Task: estimate the DFT-PBEsol result for CaMg4B [P-3m1, no. 164].
Answer: heat of formation -0.03 eV atom⁻¹

Task: estimate the r²SCAN+rVV10 result for NaGaTeS [Cc].
Answer: heat of formation -0.87 eV atom⁻¹

Q: What does r²SCAN+rVV10 give for PbPtF8 [P-1, no. 2]?
A: The heat of formation is -1.78 eV atom⁻¹.

Task: estimate the DFT-r2SCAN result for delta′-Ti2N [I41/amd].
Answer: heat of formation -1.44 eV atom⁻¹
Experiment gives Ti2N (P42/mnm) a formation enthalpy of -1.373 eV/atom (handbook value quoted as experimental).